EuGaAl2As (P3m1), Hg substituting for Al (7-fold site), 1 in 12 / DFT-PBEsol / lattice constant a: 4.234 Å / lattice constant c: 7.041 Å / mean distance from the doped site to its 7 nearest neighbours: 2.907 Å / change in volume per atom: 1.292 %
ordered In0.5Ga0.5P (11-20) (P3m1, trigonal), 8.0 Å film / HSE06@PBE / calculated band gap: 2.33 eV; vs measured: bulk In0.5Ga0.5P (alloy, F-43m): band gap = 1.92 eV (298 K, totally disordered alloy, near 1:1 Ga:In)
PtCoO2 (11-20) (R-3m, rhombohedral), 7.0 Å film / DFT-PBEsol / surface energy: 1.88 J/m²
beta-BaZn2As2 (I4/mmm, tetragonal) / DFT-PBEsol / volume: 22.2 Å³ per atom; vs measured: BaZn2As2 (Pnma): volume = 23.19 Å³/atom (diffraction)
Fe2CoNi (P4/mmm), (110) surface, 8.1 Å film / DFT-PBEsol / magnetic moment: 2.01 μB per atom
orthorhombic chromium monoboride, P dopant on a B site (P_B), 1 in 12 / DFT (r2SCAN) / density of states within about 0.4 eV of the Fermi level: 0.630 states/eV per atom
ZrTi3O8 (P2) / DFT-PBEsol / lattice constant a: 4.660 Å / lattice constant b: 5.539 Å / lattice constant c: 4.959 Å
LuCoGa5 (P4/mmm, tetragonal), Sn dopant on a Ga site (Sn_Ga) (3-fold site), 1 in 20 / DFT (r2SCAN) / density of states within about 0.4 eV of the Fermi level: 0.304 states/eV per atom
CuAl2O4 (copper(II) aluminate) (Fd-3m, cubic) / DFT-PBE / largest spin moment on one atom: 0.626 μB
Na3In (I4/mmm), (100) surface, 7.3 Å film / DFT-PBEsol / surface energy: 0.32 J/m²
ordered InTe0.5Se0.5 (P3m1, trigonal) / DFT (LDA) / volume: 31.1 Å³ per atom
Bi3SbSe3Te3 (010) (Cm, monoclinic), 4.2 Å film / SCAN / calculated band gap: 1.51 eV